Calculated properties

[LAK] rosiaite (lead metaantimonate), (0001) in-plane biaxial strain of -4.5%: volume = 14.4 Å^3/atom; vs expt.: unstrained PbSb2O6 (P-31m): volume 14.54 Å³/atom (diffraction)
[HSE] tetragonal ScPtPd2 [P4/mmm, no. 123]: volume = 15.7 Å^3/atom
[PBEsol+SOC] orthorhombic KU2Te6 [Immm, no. 71]: total magnetic moment per atom = 0.35 μB per atom
[SevenNet-0 (machine-learned potential)] hexagonal BaHSI [P63mc, no. 186] (remark: without LO-TO splitting): top zone-centre optical mode = 2723 1/cm
[HSE06+D3] orthorhombic elemental nitrogen [Immm, no. 71], pressure: 3 GPa: volume = 15.7 Å^3/atom
[HSE06+D3(BJ)] ScInSeTe2 [R-3m]: electronic DOS in a window of about ±0.2 eV centered on the Fermi energy = 0.108 states/eV per atom
[HSE] BaSrAl4O4Se4 [C222]: volumetric mass density = 3.701 g/cm^3, average nearest-neighbour interatomic distance = 2.149 angstrom, lattice parameter along the a axis = 5.776 angstrom, lattice constant b = 10.56 angstrom, cell parameter along the c axis = 10.49 angstrom, mean distance between the oxygen site and the 2 closest atoms = 1.780 angstrom
[B1WC] monoclinic ordered Ge0.5Sn0.5Se0.25Te0.75 [C2/m, no. 12] (remark: doubtful): computed bandgap energy = 0.49 eV